Crystal & Space group & Case & experiment & Method & Remark & Result \\
\hline
Hf$_4$O$_5$N$_2$ & I4cm, #108 & (101) surface plane & - & DFT (r2SCAN) & - & surface energy per unit area 1.76 J/m² \\
Ta9WRe3Ru2 & I4mm & - & - & r2SCAN, with independent particles & - & extinction coefficient κ of the film at a wavelength of 248 nm 2.96; film n at 248 nm 2.76 \\
CaZn$_9$Si$_2$ & I4$_1$/amd, #141 & (101) surface plane & - & DFT (r2SCAN) & - & work function Φ 4.51 eV \\
K3Zn7InSn6Sb10 & R3c & (01-12) surface & - & DFT (r2SCAN) & perhaps lowered by a distortion & surface energy per unit area 0.39 J/m² \\
Ca$_3$Al$_2$Sb$_4$ & I$\bar{4}$2d, #122 & - & - & hybrid DFT (HSE06) & - & atomic volume 28.7 Å3/atom \\
ReOs$_3$ & P6$_3$/mmc, #194 & (0001) surface plane & - & DFT (r2SCAN) & - & work function Φ 5.13 eV \\
Sc$_3$O$_2$S$_2$ & R$\bar{3}$m, #166 & - & - & DFT (r2SCAN) & - & smallest principal plasma frequency ħω_p 0.59 eV; second-largest principal plasma energy ħω_p as a fraction of the largest 1; integrated solar absorptance A$_{sol}$ of an optically flat surface 70 %; localized surface plasmon resonance quality factor −ε$_1$/ε$_2$ at 1064 nm 0.00; reflectance (1064 nm) 52 %; polarised reflectance contrast ΔR at 1064 nm 35 points \\
CaOs4B4 & P42/n & - & - & DFT (r2SCAN) & - & bulk modulus B$_0$ 255 GPa \\
defect chalcopyrite cadmium aluminum sulfide & I$\bar{4}$, #82 & - & band gap 3.94 eV (single crystal, 85 K, transmittance and reflectance) & r2SCAN+rVV10 & - & theoretical E$_{gap}$ 3.40 eV \\
MgZn$_2$N$_2$ & I$\bar{4}$m2, #119 & - & - & ensemble Monte Carlo (on r2SCAN's valleys corrected by HSE06) & - & drop in electron drift velocity from its peak to its value at twice the peak field 36 %; maximum electron drift velocity 2.43 10⁷ cm/s; field required for 90% of maximum electron velocity 120 kV/cm; electron mobility parallel to the electric field (Monte Carlo) 600 cm2/V·s; field strength at which the electron drift velocity v$_d$ peaks 160 kV/cm; electron ⟨E⟩ at 300 kV/cm 1.117 eV \\
tetragonal caesium perrhenate & I4$_1$/a, #88 & - & - & PBE0 & - & magnetic moment 0.00 μB per atom \\
ZnNb$_4$S$_8$ & F$\bar{4}$3m, #216 & - & - & r2SCAN+rVV10 & - & atomic volume 19.2 Å3/atom \\
PbRh$_2$O$_4$ & Pmmn, #59 & - & - & DFT (r2SCAN) & - & formation enthalpy -0.97 eV atom⁻¹ \\
InSbSi2Te6 & R3 & temperature: 600, bands: hse06, carriers: holes, doping: 19 & - & strained cells' stresses (r2SCAN+rVV10) & - & longitudinal elastic constant supplied to AMSET 45 GPa \\
Si$_{31}$C$_{33}$ & P$\bar{4}$3m, #215 & - & - & DFT (r2SCAN) & - & bulk modulus B$_0$ 230 GPa \\
ScW2C3 & P63/mmc & - & - & isotropic Eliashberg theory in r2SCAN & - & isotropic Eliashberg T$_c$ (r2SCAN) 10.5 K \\
Li$_2$SnSe$_2$Cl$_2$ & R$\bar{3}$m, #166 & - & - & DFT (r2SCAN) & - & atomic volume 23.9 Å3/atom \\
GeSiAs & R$\bar{3}$m, #166 & - & - & r2SCAN+D4 & - & G-modulus 31 GPa; E-modulus 74.9 GPa \\
CdTi2O5 & Cmcm & (021) surface & - & DFT (r2SCAN) & - & surface energy per unit area 0.79 J/m² \\
ordered Ge$_{0.875}$Si$_{0.125}$O$_2$ & Cmmm, #65 & temperature: 300 & - & Boltzmann equation in r2SCAN & - & Tr(κ$_L$)/3 (r2SCAN, T = 300 K) 33.9 W/(m·K); lattice contribution to the thermal conductivity along the least conducting axis at 300 K, calculated by solving the BTE with the r²SCAN functional 24.59 W/(m·K); lattice thermal conductivity anisotropy ratio κ$_{max}$/κ$_{min}$ at 300 K (BTE, r2SCAN) 2.07; r2SCAN Boltzmann-equation mean phonon linewidth relative to frequency at 300 K 0.88 % \\
ordered Hf$_{0.75}$Zr$_{0.25}$N & Pm$\bar{3}$m, #221 & - & - & DFT (r2SCAN) & - & RMS Fermi velocity v$_F$,rms 10.76 10⁵ m/s; unscreened plasma frequency along a 8.91 eV; intraband plasma frequency for b-axis polarisation 8.91 eV; plasma energy along the c direction 8.91 eV \\
tetragonal elemental tantalum & P4$_2$/mnm, #136 & (100) surface plane & Ta (bcc, Im-3m): mean surface energy 2.8 J/m² & DFT (r2SCAN) & - & surface energy per unit area 2.85 J/m² \\
Sr$_3$Mg$_2$CdZn$_3$Sb$_6$ & Cm, #8 & - & - & DFT (r2SCAN) & - & formation enthalpy -0.72 eV atom⁻¹ \\
Cs$_2$Cl & P$\bar{3}$m1, #164 & - & - & DFT (PBEsol) & - & 300 K nanowire resistivity for a square cross section 8 nm on a side 41.5 μΩ-cm \\